KTlIn2Se4 (P4/mcc) by r2SCAN+rVV10 -> cell volume per atom 27.9 A^3/atom
B₆O₁₂W (#148) by r²SCAN -> cell volume per atom 14.1 A^3/atom
WO3 (Pnma) by HSE -> cell volume per atom 13.8 A^3/atom; vs observed: WO3 (P21/c): volume 13.24 Å³/atom (diffraction)
Dy3ThV4O12 (P21/m) by r²SCAN -> cell volume per atom 11.5 A^3/atom
titanium molybdenum aluminum silicide TiMo₂Al₅Si (#5) by r²SCAN -> cell volume per atom 15.1 A^3/atom
BaS₄SiSr (#62) by r²SCAN -> cell volume per atom 25.0 A^3/atom
Cl₁₂Ge₄H₄NTl₃ (#1) by r2SCAN+rVV10 -> cell volume per atom 24.0 A^3/atom
manganese tin carbide Mn₆Sn₂C (#225) by r²SCAN -> cell volume per atom 14.8 A^3/atom
Al₂C₃₅OSi₃₄ (#42) by r²SCAN -> cell volume per atom 10.4 A^3/atom
Be₇CdGe₈N₁₆ (#1) by r2SCANh -> cell volume per atom 9.6 A^3/atom
Bi7Cu8Au(P2Se6)8 (C2) by HSE06+D3 -> cell volume per atom 23.2 A^3/atom
Ge₅Sc₆Se₁₈ (#164) by r2SCAN+rVV10 -> cell volume per atom 24.7 A^3/atom